Simulation summary

ordered Sn<sub>0.125</sub>Si<sub>0.875</sub>C (Cm, No. 8), +4.5% shear strain between [001] and [010] by r2SCAN meta-GGA -> electron band mass 0.35 m0
Co3PtSi4 (R3) by DFT (PBE) -> cell volume per atom 12 Å3/atom
Ba<sub>2</sub>FeNbO<sub>6</sub> (P4/mmm, No. 123), -2% biaxial strain in the (001) plane by DFT (PBEsol) -> magnetic moment 0.4 μ_B/atom
HfZrC2 (P4/mmm) by DFT (PBEsol) -> theoretical band gap E<sub>g</sub> 0.0 eV
Sn<sub>3</sub>PtS<sub>8</sub> (R-3m, No. 166), +0.8% biaxial strain in the (0001) plane by PET-OMAD-S (machine-learned potential) -> minimum optical phonon frequency ω<sub>min</sub> at the Γ point (imaginary modes negative) 56.50 cm-1
ZnTe (F-43m, No. 216), +0.75% biaxial strain in the (001) plane by DFT (PBE) -> ρ 5.388 g/cc, average distance from each atom to its closest neighbor 2.683 Å, distance from tellurium to the closest atom in its first coordination shell 2.683 Å, largest Te–ligand distance in the first coordination shell 2.683 Å, ε<sub>zz</sub> (z normal to the (001) plane) -0.798 % [experiment: unstrained ZnTe (cubic, F-43m): density = 5.636 g/cm³ (single crystal, 298 K)]
NbOTe (Cmmm, No. 65) by SevenNet-0 (machine-learned potential) -> minimum optical phonon frequency ω<sub>min</sub> at the Γ point (imaginary modes negative) -144.5 cm-1
tetragonal WSi2 (I4/mmm), -1% biaxial strain in the (001) plane by PET-OMat-S (machine-learned potential) (remark: without LO-TO splitting) -> highest Γ-point phonon frequency 431 cm-1 [experiment: WSi2 (I4/mmm): highest zone-centre phonon = 450 cm⁻¹ (film, Raman scattering)]